First-principles data

* Co5CuAl6 (Cmmm): r2SCAN net spin moment 0.22 Bohr magnetons per atom
* ScNi2TaO6 (R3): TASK net spin moment 0.00 Bohr magnetons per atom
* TiCoGe (P-62m), [0001] axis strained uniaxially by +0.8%: PBEsol net spin moment 0.02 Bohr magnetons per atom
* Mn2Ga5 (P4/mbm), (001) in-plane biaxial strain of -3%: PBEsol net spin moment 0.56 Bohr magnetons per atom [measured: unstrained Mn2Ga5 (P4/mbm): saturation moment per atom = 0.3871 μB (magnetisation measurement)]
* Pt2PdMn3 (P3m1), ferromagnetic configuration: rev-vdW-DF2 net spin moment 1.55 Bohr magnetons per atom
* Mn2AuCuN (P4/mmm): HSE06 net spin moment 0.00 Bohr magnetons per atom
* MnTiF6 (Fm-3m): HSE06 net spin moment 0.62 Bohr magnetons per atom
* Ag2Cu2O3 (I4_1/amd): mBEEF (remark: doubtful) net spin moment 0.29 Bohr magnetons per atom
* USn3 (Pm-3m): LDA (VWN) (remark: not the ground state; doubtful) net spin moment 0.26 Bohr magnetons per atom
* Rb2LiCrI6 (P-3m1), -2.25% biaxial strain in the (0001) plane: PBEsol net spin moment 0.30 Bohr magnetons per atom
* YbMn2Sn2 (I4/mmm), in the unit cell of YbMn2Ge2: r2SCAN (remark: 4f moments left out) net spin moment 1.29 Bohr magnetons per atom
* CrSn3 (I4/mmm): PBEsol net spin moment 1.00 Bohr magnetons per atom
* RuCo6 (C2/m), +1% biaxial strain in the (100) plane: r2SCAN net spin moment 1.76 Bohr magnetons per atom
* CoNi2In (I-4m2): LDA net spin moment 0.45 Bohr magnetons per atom
* TiMnO3 (R3c): PBE0 net spin moment 0.00 Bohr magnetons per atom
* Sr3Fe2O4I2 (I4/mmm): HSE06 net spin moment 0.73 Bohr magnetons per atom
* LuMoFe (Imma): PBEsol net spin moment 0.28 Bohr magnetons per atom
* Mn2Rh3Sb (P-3m1), +3% (0001) biaxial strain, out-of-plane dimension fixed: r2SCAN net spin moment 1.67 Bohr magnetons per atom
* La2Co17 (R-3m): PBEsol net spin moment 1.30 Bohr magnetons per atom
* FeAu (R-3m), spins ferromagnetic: PBEsol+SOC net spin moment 1.42 Bohr magnetons per atom
* RbCr5S8 (C2/m): HSE12s net spin moment 1.07 Bohr magnetons per atom
* MnPt4Fe5 (P4/m): PBEsol (remark: doubtful) net spin moment 1.88 Bohr magnetons per atom
* VCo (Pm-3m), [111] axis strained uniaxially by -1.5%: v2-sregTM net spin moment 0.96 Bohr magnetons per atom
* NaMnPO5 (P-1), under +1.5% shear between [001] and [010]: HSE06 net spin moment 0.00 Bohr magnetons per atom